compound & space group & case & observed & theory & remark & result \\
\hline
CdCuW$_{2}$O$_{8}$ & P2, #3 & - & - & PBE+U & - & maximum spin magnetic moment on a single atom 0.755 Bohr magnetons \\
zinc-blende GaAs & F-43m & - & volume = 22.59 Å³/atom (diffraction) & PET-OMAD-S (machine-learned potential) & - & cell volume per atom 22.7 A^3/atom \\
Fe$_{2}$RhCo & Cmmm, #65 & biaxial ε$_{∥}$ = +1%, (100) plane & - & PBEsol & - & theoretical band gap E$_{g}$ 0.00 eV \\
AsNbSe$_{4}$ & Cmmm, #65 & - & - & PET-MAD-S 1.6 (machine-learned potential) & - & cell volume per atom 24.7 A^3/atom \\
wurtzite magnesium telluride & P6$_{3}$mc, #186 & - & - & BLYP & - & G$_{Hill}$ 14.11 GPa; VRH Young's modulus 37.00 GPa; C$_{33}$ 59.24 GPa; C$_{44}$ 13.14 GPa; isotropic aggregate V$_{S}$ 2.012 km/s \\
Pb3S2Se & I4/mmm & - & - & r2SCAN & - & average electron effective mass 0.17 m_0 \\
SrNi$_{2}$As$_{2}$ & I4/mmm, #139 & - & - & PBEsol & - & density of electronic states g(E) within roughly 0.2 eV on either side of the Fermi level 0.533 states/eV per atom; direction-averaged ω$_{p}$ 4.566 eV; ab-plane unscreened plasma frequency 4.268 eV; c-axis unscreened plasma energy 5.111 eV; orientation-averaged ρλ product 12.83 10⁻¹⁶ Ω m²; ab-plane ρ × λ 13.87 10⁻¹⁶ Ω m² \\
chromium(III) oxychloride (CrOCl) & - & isolated sheet & - & PBE & - & electron affinity χ 4.80 eV \\
Sr$_{2}$AlBiO$_{6}$ & Fm$\bar{3}$m, #225 & - & - & HSE06 & - & theoretical band gap E$_{g}$ 1.34 eV \\
tetragonal barium titanium molybdenum oxide (Ba₂TiMoO₆) & P4/mmm & - & - & PBEsol & - & ΔH$_{f}$ -2.87 eV atom⁻¹ \\
hcp yttrium & P6$_{3}$/mmc, #194 & - & - & PBE & - & density of electronic states g(E) within roughly 0.2 eV on either side of the Fermi level 1.998 states/eV per atom; avg. Fermi velocity v$_{F}$ 2.671 10⁵ m/s \\
Ag3AsS3 & R3c & -3.6% biaxial strain in the (0001) plane & - & r2SCAN & - & directionally averaged hole effective mass (harmonic mean) 0.555 m_0; strain-induced change in total energy 5.517 meV atom⁻¹; average in-plane normal stress (+ tensile, − compressive) -1.098 GPa \\
AgP2BiTe6 & - & sheet & - & revPBE+D3(BJ) & - & softest optical mode frequency at q = 0 (negative if unstable) 24.71 1/cm \\
hafnon (hafnium silicate) & - & uniaxial strain ε = +1.2% along [100] & unstrained HfSiO4 (amorphous): band gap = 6.0 eV & PBEsol & - & theoretical band gap E$_{g}$ 5.12 eV \\
Zn$_{2}$HgS$_{2}$Te & P3m1, #156 & - & - & PET-OMAD-S (machine-learned potential) & - & cell volume per atom 23.6 A^3/atom \\
RuBiFe$_{2}$O$_{6}$ & R3, #146 & - & - & PBEsol & not the ground state & net magnetization 0.69 Bohr magnetons per atom \\